Simulation summary

We ran PBEsol on LaMn7O12 (Im-3, no. 204) and found that its density of states within about 0.4 eV of the Fermi energy is 0.440 states/eV per atom, its spin polarisation of the electronic states near the Fermi level is -21.18 % and its largest atomic spin magnetic moment is 3.766 Bohr magnetons. Measurements on LaMn7O12 (monoclinic quadruple perovskite I2/m, C2/m) find an ordered moment of 3.86 μB (for Mn, 1.5 K, neutron powder diffraction).

When platinum monosilicide (P6_3/mmc, no. 194) is calculated with OFR2, the V/N is 16 A^3/atom. Measurements on PtSi (Pnma) find a volume of 14.95 Å³/atom (diffraction).

We ran HSE12 on chalcopyrite silver thioaluminate (I-42d, no. 122) (at p = 1 GPa) and found that its V/N is 21 A^3/atom. Experimentally, AgAlS2 (I-42d) at ambient pressure has a volume of 20.80 Å³/atom (diffraction).

When AgBiTe (C2/c) is calculated with r²SCAN, the bulk modulus B is 24 GPa.

When ZrNi2Cu (I4/mmm, no. 139) (fixed ZrPd2Cu cell) is calculated with r²SCAN, the net magnetization is 0.0 μB per atom.

When Pd9NiAg2 (P4/mmm, no. 123) (-3% biaxial strain parallel to (001), zero out-of-plane strain) is calculated with PBEsol+SOC (remark: doubtful: the k-mesh, or the interpolation on it, may be too coarse), the net magnetization is 0.1 μB per atom.

We ran GW (G0W0@r2SCAN) on LaScWO6 (P312, no. 149) and found that its theoretical bandgap energy is 5.1 eV.

When La2HfSn2 (Immm, no. 71) is calculated with PBEsol, the bulk modulus B is 69 GPa.

When CdMnOS (Pmmn, no. 59) (ferromagnetic alignment) is calculated with LDA, the largest atomic spin magnetic moment is 3.019 Bohr magnetons.

We ran HSEsol on Co5PbGe (P4/mmm, no. 123) (remark: doubtful) and found that its V/N is 14 A^3/atom.

When YTiZrIr2 (I-4m2, no. 119) is calculated with TM, the density of states within about 0.2 eV of the Fermi energy is 0.887 states/eV per atom.

We ran MACE-MPA-0 (machine-learned potential) on VNi6Ge6 (P6/mmm, no. 191) and found that its elastic stiffness c44 is 50.56 GPa, its VRH Poisson's ratio is 0.322, its longitudinal sound velocity v_l (polycrystalline) is 5.312 km s⁻¹, its S-wave velocity of the polycrystalline material is 2.724 km s⁻¹ and its Debye temperature derived from elastic moduli is 384.6 K.